Compound & Symmetry & System & Method & Remark & Result & experiment \\
\hline
monoclinic barium palladium tin antimonide BaPd$_{2}$SnSb & No. 11 & (102) surface plane & DFT (r2SCAN) & - & surface energy 0.77 J m-2 & - \\
MnFe6Al5 & Cmmm & (010) surface & RPBE & - & RPBE ΔE$_{ads}$(*H) -0.48 eV; RPBE ΔE$_{ads}$(*S) -1.76 eV; difference in energy of adsorption (H minus S) at the GGA-RPBE level 1.27 eV & - \\
monoclinic silver bismuth molybdenum oxide AgBiMo$_{2}$O$_{8}$ & No. 12 & (110) surface plane & r2SCAN+rVV10 & - & electron affinity (semilocal DFT) 4.33 eV; ionisation potential from a semi-local functional 6.57 eV & - \\
trirutile CrTa$_{2}$O$_{6}$ & No. 136 & - & DFT (r2SCAN) & - & computed band gap 0.26 eV & - \\
hexagonal neptunium nickel silicide Np$_{2}$Ni$_{3}$Si & No. 194 & - & DFT (r2SCAN) & - & formation energy per atom -0.50 eV per atom & - \\
monoclinic Pd$_{6}$Pt$_{3}$Ga intermetallic & No. 11 & - & DFT (r2SCAN) & - & formation energy per atom -0.21 eV per atom & - \\
Y15PdAu16 & Fm-3m & (331) surface & DFT (r2SCAN) & - & surface energy 1.07 J m-2 & - \\
monoclinic TaNb$_{2}$W$_{8}$ intermetallic & No. 12 & - & RPBE & +2.37 eV and +2.90 eV on other faces & difference in energy of adsorption (C minus O) at the GGA-RPBE level 2.37 eV & - \\
trigonal KLa$_{12}$Ag$_{3}$Ge$_{4}$S$_{28}$ & No. 143 & - & r2SCANh & - & formation energy per atom -1.81 eV per atom & - \\
orthorhombic tungsten molybdenum silicide W$_{2}$Mo$_{3}$Si$_{3}$ & No. 72 & - & RPBE & - & RPBE ΔE$_{ads}$(*H) -0.70 eV; RPBE ΔE$_{ads}$(*N) -1.34 eV; difference in energy of adsorption (H minus N) at the GGA-RPBE level 0.635 eV & - \\
orthorhombic Ti$_{4}$BN$_{2}$ & No. 63 & (130) surface plane & RPBE & - & RPBE ΔE$_{ads}$(*Cl) -2.536 eV & - \\
hexagonal Mg$_{5}$Pd$_{2}$ intermetallic & No. 194 & point defect H$_{\mathrm{i}}$ & DFT (r2SCAN) & in a cell of 28 atoms & binding energy of a single interstitial H atom 0.09 eV; change in cell volume induced by one extra hydrogen atom 2.6 Å^3 & - \\
Nb4GaGeC2 & P-6m2 & - & DFT (r2SCAN) & - & incompressibility 195 GPa & - \\
orthorhombic lanthanum nickel germanide LaNi$_{3}$Ge$_{2}$ & No. 74 & (110) surface plane, no spin & DFT (r2SCAN) & - & surface energy 1.10 J m-2 & - \\
K2TiSi3O9 & P63/m & - & DFT (r2SCAN) & - & incompressibility 80 GPa & - \\
orthorhombic aluminum molybdenum oxide Al$_{2}$Mo$_{3}$O$_{12}$ & No. 60 & - & hybrid DFT (HSE06) & - & computed minimum direct band gap 5.34 eV; computed electronic band gap E$_{g}$ with SOC included 5.28 eV & - \\
scheelite SrWO$_{4}$ & - & - & r2SCAN+rVV10 & - & surface energy of the most stable (001) termination 0.693 J m-2 & - \\
Ba3In2O6 & I4/mmm & - & G0W0 with spin-orbit coupling & - & computed band gap 2.52 eV & band gap 2.8 eV (tetragonal, powder) \\
triclinic yttrium titanium niobium carbide YTi$_{7}$Nb$_{8}$C$_{16}$ & No. 2 & - & DFT (PBEsol) & - & shear elastic modulus 201 GPa; Young's modulus (Y) 486 GPa & - \\
LiMoS2 & P-1 & - & DFT (r2SCAN) & - & calculated density 4.50 g/cc; formation energy ΔE$_{cp}$ relative to the most competing phases 12 meV per atom; cohesive energy per atom 4.42 eV per atom & - \\
orthorhombic Ta$_{5}$Au intermetallic & No. 65 & - & DFT (r2SCAN) & - & shear elastic modulus 61 GPa; Young's modulus (Y) 167 GPa & - \\
NiAsO3 & P-31m & - & r2SCAN+U & - & calculated density 4.80 g/cc; formation energy ΔE$_{cp}$ relative to the most competing phases 89 meV per atom & - \\
tetragonal LaSbOSe$_{2}$ & No. 129 & - & rev-vdW-DF2 & - & calculated density 5.99 g/cc; formation energy ΔE$_{cp}$ relative to the most competing phases -8 meV per atom & - \\
cubic Sr$_{4}$Al$_{6}$O$_{12}$S & No. 217 & - & hybrid DFT (HSE06) & - & computed minimum direct band gap 4.46 eV & - \\